Task: estimate the MACE-MPA-0 (machine-learned potential) result for ordered Cd0.75Hg0.25Te in Cm, monoclinic (ε_biax = +1% in the (100) plane).
Answer: average volume per atom 37 Å³/atom

Q: What does DFT-PBE give for CuAu-ordered Ga0.5Al0.5N?
A: The average volume per atom is 11 Å³/atom.

Task: estimate the DFT-PBEsol result for ordered YMg1.5Cd2.5 in Amm2, orthorhombic.
Answer: average volume per atom 24 Å³/atom

Q: What does DFT-PBEsol give for wurtzite CdSe (2 GPa)?
A: The average volume per atom is 27 Å³/atom.
In experiments on CdSe (P63mc) at ambient pressure, the volume is 28.05 Å³/atom (diffraction).

Q: What does DFT-PBE give for Al10NbW in P312, trigonal (ε_biax = +1% in the (0001) plane)?
A: The average volume per atom is 16 Å³/atom.

Task: estimate the WC result for AlGaO3 in R3c, rhombohedral.
Answer: average volume per atom 9 Å³/atom

Task: estimate the DFT-PBE result for CuPt-ordered In2AsSb in R3m.
Answer: average volume per atom 33 Å³/atom

Q: What does MACE-MPA-0 (machine-learned potential) give for BiNbO6Pb2 in P4/mmm, tetragonal (6 GPa)?
A: The average volume per atom is 15 Å³/atom.

Q: What does PBE+D3(BJ) give for Ga2NP in P3m1, trigonal (2.5 GPa)?
A: The average volume per atom is 15 Å³/atom.

Q: What does BLYP give for ordered GaP0.5Sb0.5 in P3m1, trigonal (ε_biax = -1% in the (0001) plane)?
A: The average volume per atom is 27 Å³/atom.

Task: estimate the GFN1-xTB (tight binding) result for PtSe4Zr in P-3m1, trigonal (ε_biax = +0.8% in the (0001) plane) (remark: doubtful: it relaxed to a cell whose proportions differ from the given one's by over 8%).
Answer: average volume per atom 21 Å³/atom

Q: What does DFT-PBEsol give for NiSe in F-43m, cubic?
A: The average volume per atom is 18 Å³/atom.
Experiment gives NiSe (P63/mmc) a volume of 15.51 Å³/atom (diffraction).

Q: What does MACE-MPA-0 (machine-learned potential) give for Pt6InAl in P4/mmm (at 1.5 GPa)?
A: The average volume per atom is 16 Å³/atom.

Task: estimate the DFT-PBEsol result for B2LuNi2Si in I4/mmm, tetragonal.
Answer: average volume per atom 12 Å³/atom

Q: What does PET-OMat-S (machine-learned potential) give for FeNi2Pt in Pmmm, orthorhombic (ε_biax = -1.2% in the (001) plane)?
A: The average volume per atom is 12 Å³/atom.

Q: What does DFT-PBE give for β-NOTa (under uniaxial strain of -2.4% in the [001] direction)?
A: The average volume per atom is 11 Å³/atom.
In experiments on unstrained NOTa (P21/c), the volume is 10.76 Å³/atom (diffraction).

Task: estimate the PW91 result for hcp Pt.
Answer: average volume per atom 16 Å³/atom
As measured, Pt (Fm-3m) has a volume of 15.09 Å³/atom (diffraction).

Q: What does rev-vdW-DF2 give for Pb4Bi2S5Te2 in R-3m?
A: The average volume per atom is 28 Å³/atom.

Q: What does DFT (r2SCAN) give for BiO3Ru in R3m, rhombohedral?
A: The average volume per atom is 13 Å³/atom.

Q: What does MACE-MPA-0 (machine-learned potential) give for KLaO6Ru2 in P4/mmm, tetragonal?
A: The average volume per atom is 13 Å³/atom.

Task: estimate the SevenNet-0 (machine-learned potential) result for Ag2Au3 in P-3m1, trigonal.
Answer: average volume per atom 20 Å³/atom

Task: estimate the rev-vdW-DF2 result for ordered W0.25Mo0.75Te2 in P-6m2, hexagonal.
Answer: average volume per atom 25 Å³/atom

Task: estimate the PBE+D3(BJ) result for BiSbSe2Te in C2/m, monoclinic (under uniaxial strain of -2% in the [001] direction).
Answer: average volume per atom 29 Å³/atom

Task: estimate the PET-OMat-S (machine-learned potential) result for Co6Pd in C2/m.
Answer: average volume per atom 12 Å³/atom

Task: estimate the Stillinger-Weber (force field) result for SZn in P3m1, trigonal.
Answer: average volume per atom 20 Å³/atom
Experimentally, SZn (P63mc) has a volume of 19.81 Å³/atom (diffraction).

Q: What does DFT-PBE give for ordered PbZr0.5Ti0.5O3 in P4mm, tetragonal?
A: The average volume per atom is 14 Å³/atom.

Q: What does DFT (r2SCAN) give for FeSb2Sc3Y3 in Amm2, orthorhombic (under uniaxial strain of -1% in the [010] direction)?
A: The average volume per atom is 24 Å³/atom.

Q: What does MACE-MPA-0 (machine-learned potential) give for Ag2Cu3InSn2 in Pm, monoclinic (under uniaxial strain of -1% in the [010] direction)?
A: The average volume per atom is 19 Å³/atom.

Task: estimate the DFT-PBEsol result for GePb in P63mc, hexagonal (ε_biax = +0.75% in the (11-20) plane).
Answer: average volume per atom 32 Å³/atom

Task: estimate the DFT-PBE result for LiLaBi2 in P4/nmm.
Answer: average volume per atom 29 Å³/atom

Q: What does DFT-PBEsol give for BeCGeTe in I212121, orthorhombic?
A: The average volume per atom is 17 Å³/atom.

Task: estimate the MACE-MPA-0 (machine-learned potential) result for TiNiTe4 in P2/m.
Answer: average volume per atom 26 Å³/atom